First-principles data

According to r²SCAN, Ti₂SnN (P6₃/mmc) has a basal-plane resistivity due to electron-phonon scattering at 300 K of 21.36 micro-ohm cm, a 300 K lattice-scattering resistivity along c of 67.56 micro-ohm cm, a λ_ep of 0.584 and an electron mean free path λ (300 K) of 4.202 nm.
At the WC level, ordered CsLaZn₀.₅Cd₀.₅S₃ (Amm2) shows a calculated minimum vertical band gap of 2.640 eV.
According to SevenNet-l3i5 (machine-learned potential), Sc₄SnO₈ (C2/m) has a Voigt–Reuss–Hill shear modulus of 47.09 GPa, a Hill-averaged Young's modulus of 123.2 GPa, an isotropic Poisson ratio (VRH) of 0.308, a longitudinal wave velocity of the polycrystalline aggregate of 6.408 km/s, a transverse sound velocity v_t of the polycrystalline aggregate of 3.375 km/s and a θ_D from the mean sound velocity of 475.6 K.
At the MACE-MPA-0 (machine-learned potential) level, SrV₂O₆ (C2/m) shows a volume per atom of 17.6 Å³/atom. In the lab, SrV2O6 (Pnma) shows a volume of 12.49 Å³/atom (diffraction).
According to r²SCAN, BaS₂ (I4/mcm) (+1% biaxial strain in the (001) plane) has a volume per atom of 28.1 Å³/atom. Experiment gives unstrained BaS2 (C2/c) a volume of 29.04 Å³/atom (diffraction).
At the SevenNet-0 (machine-learned potential) level, KAlC2O6 (R-3) shows a lowest Γ-point phonon frequency excluding acoustic modes (imaginary reported as negative) of 111.2 cm^-1.
According to PET-MAD-S 1.6 (machine-learned potential), Li₄RaSb₂ (R-3m) (+0.5% biaxial strain in the (0001) plane) has a volume per atom of 26.1 Å³/atom.
At the EAM (force field) level, TiTaWMo (Cmm2) shows a lowest Γ-point phonon frequency excluding acoustic modes (imaginary reported as negative) of 69.47 cm^-1.
According to r²SCAN, ordered Ba₀.₅Sr₁.₅MgAs₂ (Cm) has a lowest Γ-point phonon frequency excluding acoustic modes (imaginary reported as negative) of 68.68 cm^-1, an average electronic part of the relative permittivity of 7.611 and a long-wavelength index of refraction (isotropic average) of 2.759.
At the DFT-LDA level, SrAg₅ (F-43m) (at 0.5 GPa) shows a calculated VBM–CBM gap of 0.00 eV.
According to r²SCAN, Zr₄Pt₃NiGe₄ (R3m) (on the lattice of Ti4Pt3NiGe4) has an average nearest-neighbor distance ⟨d_NN⟩ of 2.508 Å and an average distance from the Zr site to its first coordination shell of 2.633 Å.
According to PET-OMAD-S (machine-learned potential), wulfenite (PbMoO₄) (at 3 GPa) has a volume per atom of 14.1 Å³/atom. In experiments on PbMoO4 (I41/a) at ambient pressure, the volume is 14.90 Å³/atom (diffraction).
At the GGA-PBEsol level, rock salt InSe shows a DOS within ~0.4 eV of E_F of 0.470 states/eV per atom.
According to GGA-PBEsol, In₂Al₂N₃As (Cmm2) (at 4.5 GPa) has a lowest Γ-point phonon frequency excluding acoustic modes (imaginary reported as negative) of 85.88 cm^-1.
At the GGA-PBEsol level, ordered Si₀.₅Sn₀.₅ (Imm2) shows a calculated VBM–CBM gap of 0.00 eV.
At the r²SCAN+D3(BJ) level, ordered Hf₀.₅Zr₀.₅GeO₄ (I-4m2) (+3% biaxial strain in the (100) plane) shows a calculated VBM–CBM gap of 4.67 eV.
At the HSE level, MgIn₂PbCl₆ (R3) shows a calculated VBM–CBM gap of 4.24 eV.
At the HSE level, CoPtF₆ (R-3) (+0.8% biaxial strain in the (10-10) plane) shows a lattice parameter c of 13.74 Å, a theoretical density of 5.813 g/cc, an average nearest-neighbor distance ⟨d_NN⟩ of 1.948 Å, a shortest Co–neighbor distance in the first coordination shell of 2.037 Å, a longest Co bond length in the first coordination shell of 2.043 Å and an out-of-plane strain normal to (10-10) of -0.648 %. Measurements on unstrained CoPtF6 (LiSbF6 type, R-3) find a density of 6.09 g/cm³ (powder). Measurements on unstrained CoPtF6 (R-3) find a = 5, c = 13.81 Å.
According to PBEsol+SOC, NbFe2 (I4/mmm) has a total magnetic moment per atom of 1.18 μB/atom.
According to r²SCAN, Ba₄RhAsBrCl (P2/m) (+1% uniaxial strain along [010]) has a strain-induced change in total energy of 0.448 meV/atom and a uniaxial normal stress (compression negative) of 0.400 GPa.
According to HSE, Si₃GeSn₂ (I-4m2) (+3% biaxial strain in the (001) plane) has a calculated VBM–CBM gap of 0.41 eV.
According to r²SCAN, Ag2InAuSn2 (P-4m2) has a volume per atom of 23.4 Å³/atom.
According to PET-MAD-S 1.6+D3(BJ) (machine-learned potential), Cs2Na2OAt2 (I4/mmm) (remark: without LO-TO splitting) has a maximum zone-center phonon frequency (no LO-TO splitting) of 272 cm^-1.
At the GGA-PBEsol level, LuPd₂Ag (P4/mmm) shows a DOS within ~0.2 eV of E_F of 0.413 states/eV per atom, an average Fermi velocity of 2.748 10⁵ m/s, a Voigt–Reuss–Hill shear modulus of 52.95 GPa, a Hill-averaged Young's modulus of 141.1 GPa, a single-crystal elastic constant C11 of 193.0 GPa and a single-crystal elastic constant C12 of 103.8 GPa.